First-principles data

| Compound | Symmetry | Theory | Bulk modulus K [GPa] | experiment |
|---|---|---|---|---|
| intermetallic TiRhPtZn | I-4m2, #119 | r2SCAN | 212 | - |
| strontium nickel arsenide SrNi$_{2}$As$_{2}$ | I4/mmm, #139 | r2SCAN | 66 | - |
| silver iron fluoride Ag$_{7}$FeF$_{12}$ | R-3, #148 | r2SCAN+U | 60 | - |
| intermetallic PdPt$_{2}$Sn$_{4}$ | R-3m, #166 | r2SCAN | 118 | - |
| barium iron sulfide BaFe$_{2}$S$_{3}$ | Pm, #6 | r2SCAN | 40 | - |
| vanadium copper antimonide VCuSb | P4/nmm, #129 | r2SCAN | 93 | - |
| intermetallic CoZn$_{5}$ | Cmmm, #65 | r2SCAN | 111 | - |
| intermetallic BaAgIn$_{3}$ | Cmcm, #63 | r2SCAN | 46 | - |
| intermetallic Sc$_{5}$ZrPd$_{4}$ | P4/mmm, #123 | r2SCAN | 104 | - |
| intermetallic La$_{3}$Rh$_{8}$Pd | R-3m, #166 | r2SCAN | 151 | - |
| intermetallic Fe$_{3}$Co | Pmma, #51 | r2SCAN | 197 | - |
| ordered Mg$_{0.75}$Zn$_{0.25}$Ga$_{3}$ | P4/mmm, #123 | r2SCAN | 60 | - |
| calcium zinc platinum oxide Ca$_{2}$ZnPtO$_{6}$ | P2$_{1}$/c, #14 | r2SCAN | 149 | - |
| yttrium magnesium nitride Y$_{3}$Mg$_{3}$N | Fd-3m, #227 | r2SCAN | 64 | - |
| A-site-ordered perovskite SmCu₃Mn₄O₁₂ | - | r2SCAN+U | 218 | - |
| barium copper oxide Ba$_{10}$Cu$_{5}$O$_{17}$ | P-1, #2 | r2SCAN | 85 | - |
| Pd5AlSb | P4/mmm | r2SCAN | 158 | - |
| C24H20FeN10O2 | P-1 | r2SCAN+rVV10 | 17 | - |
| lanthanum yttrium phosphide La$_{5}$YP$_{6}$ | C2/m, #12 | r2SCAN+rVV10 | 80 | - |
| orthorhombic Sb$_{2}$Se$_{3}$ | Pnma, #62 | r2SCAN+rVV10 | 21 | bulk modulus = 30 GPa (powder, pressure-volume equation of state) |
| intermetallic ScIrPt$_{2}$ | P4/mmm, #123 | r2SCAN | 236 | - |
| V2Fe3Ru3 | R3m | r2SCAN | 228 | - |
| half-Heusler ScNiSb | - | r2SCAN | 113 | - |
| intermetallic La$_{3}$CuZn$_{3}$ | Imm2, #44 | r2SCAN | 46 | - |